Computed values

MACE-MPA-0 (machine-learned potential) predicts that ordered HgSe0.5S0.5 (space group Cm) has a shear modulus (Hill average) of 12.75 GPa, a Young's modulus (Hill average) of 34.81 GPa, a highest zone-centre vibration of the computed cell of 235.3 cm⁻¹, an energy of mixing from HgSe and HgS in the P63mc structure of 2.136 meV/atom, a Poisson's ratio (Hill average) of 0.365 and a longitudinal speed of sound in a polycrystal of 2.862 km/s.
DFT (LDA) gives La8SiBi5 (space group I-4) a density of states within about 0.4 eV of the Fermi level of 0.873 states/eV per atom.
LAK predicts that Nb_Ti (q = 0) (next to 6 Al, 2 Nb and 6 Ti) in Al2Nb2Ti3 (space group R-3m) (28-atom cell) has a density of states within about 0.4 eV of the Fermi level of 0.911 states/eV per atom.
DFT-PBEsol gives tetragonal yttrium orthoniobate (space group I4_1/a) a volume of 12.1 Å³ per atom. When YNbO4 (C2/c) is measured, the volume is 12.22 Å³/atom (diffraction).